DFT results

At the HSE (25% exact exchange in Si, 33% in Ge) defect energies with mass action level, Si with 23% Ge, doped with 10^19 cm⁻³ Zn, grown at 700 °C (remark: in holes, at the solubility limit) shows a log10 of the doping limit in cm⁻³ of 13.95.
At the r2SCAN+rVV10 level, iridium diboride(10-1) surface (No. 12) shows a surface energy of 1.4 J/m².
At the HSE06 with charge correction, with the valence edge from PBE+U shifted to HSE06 level, the Ba impurity in a 6 nm Ga23In13N36 layer shows a trap level above the valence band edge of 1.032 eV.
At the r2SCAN level, BaPtP(100) surface (No. 14) shows a surface energy of 0.6 J/m².
At the r2SCAN level, RbBiCo2O6 (R-3) shows an average surface energy of the equilibrium crystal shape of 0.64 J/m², a largest {hkl} Wulff area fraction of 42 %, a flatness of the minimum-surface-energy crystal shape of 2.25, a Wulff shape elongation of 1, a particle sphericity from the Wulff construction of 0.82 and a ΔE_f (5 nm particle) of -1.225 eV per atom.
At the r2SCAN+rVV10 level, CsCuSnBr6 (No. 1) shows a ρ_calc of 4.63 g cm⁻³, an energy relative to competing phases of 54 meV/atom and a cohesive energy of the solid of 2.88 eV per atom.
According to r2SCAN, Ba2Ag6S5 (P-1) has a ρ_calc of 5.93 g cm⁻³, an energy relative to competing phases of 28 meV/atom and a cohesive energy of the solid of 3.60 eV per atom.
At the r2SCAN level, Y2Ti5AlSi2(001) surface (No. 139) shows a vacuum work function of 2.5 eV.
According to vdW-DF-cx, Cs2SnO2 (No. 11) has a ρ_calc of 4.97 g cm⁻³ and an energy relative to competing phases of 26 meV/atom.
At the r2SCAN+rVV10 level, Zr2WTc (No. 225) shows a formation energy of 0.0 eV per atom.
According to r2SCAN, Th2N2SeBr (No. 64) has a magnetic moment per atom of 0.0 μB/atom.
According to r2SCAN, Sr(NH2)2 (I41/amd) has a ρ_calc of 2.41 g cm⁻³, an energy relative to competing phases of -99 meV/atom and a cohesive energy of the solid of 3.60 eV per atom. Experimentally, Sr(NH2)2 (I41/amd) has a density of 2.45 g/cm³ (anatase type, pycnometry).
At the r2SCAN level, L12 HfPt3 (nonmagnetic calculation) shows a V/N of 16 Å^3/atom. In experiments on HfPt3 (P63/mmc), the volume is 15.83 Å³/atom (diffraction).
At the r2SCAN level, Sm3ReO8 (No. 14) shows a V/N of 13 Å^3/atom. As measured, Sm3ReO8 (P21/c) has a volume of 12.89 Å³/atom (diffraction).
At the r2SCAN+rVV10 level, La2IrGe2 (No. 12) shows a formation energy of -0.9 eV per atom.
At the r2SCAN level, Cu2GaAl2(10-11) surface (No. 164) shows a surface energy of 1.2 J/m².
At the HSE06+D3 level, PbAsO3Cl (No. 148) shows a calculated electronic band gap of 4.3 eV.
According to r2SCAN, Cs2ZnO2 (P21/c) has a V/N of 24 Å^3/atom.
According to PBEsol, Si: the Si(001) surface with 2 C and 1 O added, structure 323340 has a relative energy (starting structure = 0) of -2.55 eV.
According to r2SCAN+rVV10, Ba2NbO4(001) surface (No. 139) has a vacuum work function of 2.4 eV.
At the LDA level, LiAl(CO3)2 (No. 148) (compare: mixture) shows a DFT-LDA atomic volume of 8.26 Å^3/atom and a LDA-calculated formation enthalpy ΔH_f at 0 K of -2.272 eV per atom.
According to PBEsol, HfO2: polar orthorhombic HfO2 with 1 C and 1 Zr added, and 1 Hf and 2 O removed, in charge state +2, structure ec8e1d has a relative energy (starting structure = 0) of 0.52 eV.
At the PBEsol level, Rh4Ir5Au (No. 99) shows a V/N of 14 Å^3/atom.
According to RPBE, Tb2NiIr(011) surface (No. 26) has a RPBE-calculated nitrogen adsorption energy ΔE_N* of -1.09 eV.
At the r2SCAN level, Ni2ZnGe2 (No. 164) shows a V/N of 14 Å^3/atom.
At the r2SCAN level, 400 °C-annealed SnS with a SnSe content of 10% and lithium doping of 10^19.42 cm⁻³ (growth conditions: 400 °C, anion share 1, 10^−1.5 bar hydrogen) (remark: hydrogen from H2 or its compound with the anion, whichever gives it the lower chemical potential) shows a log₁₀ of the hole density in cm⁻³ of 19.83, a compensating charge density (log10 of the value in cm⁻³) of 12.03, a log₁₀ solid solubility (cm⁻³) of 20.32 and a dopant supersaturation of -0.237 eV.
At the rev-vdW-DF2 level, PbCuOBr(10-2) surface (No. 11) (remark: perhaps lowered by a distortion) shows a surface energy of 0.2 J/m².
According to PBEsol, the cation-first junction between MgZnCd2Se4 and underlying InAs held at +0.9% strain has an absolute strain in the barrier layer of 3.51 %.
According to r2SCAN, of the electrons alone, at long wavelengths, indium oxide hydroxide (No. 31) has an index of refraction of 1.962 and an optical birefringence of 0.017.
According to HSE (25% exact exchange in Si, 33% in Ge) defect energies with mass action, germanium containing 10^20.15 gallium atoms per cm³, grown in a 10^−1 bar hydrogen atmosphere at 520 °C and then heat-treated at 300 °C (remark: in holes, at the solubility limit) has a log10 of the doping limit in cm⁻³ of 20.37.
According to r2SCAN, Gd3O4I (No. 119) has an average surface energy of the equilibrium crystal shape of 0.51 J/m², a largest {hkl} Wulff area fraction of 52 %, a flatness of the minimum-surface-energy crystal shape of 2.59, a Wulff shape elongation of 1, a particle sphericity from the Wulff construction of 0.79 and a ΔE_f (5 nm particle) of -3.246 eV per atom.
At the r2SCAN+rVV10 level, ZnTiSb2O6 (No. 146) shows a ρ_calc of 5.00 g cm⁻³, an energy relative to competing phases of 57 meV/atom and a cohesive energy of the solid of 4.92 eV per atom.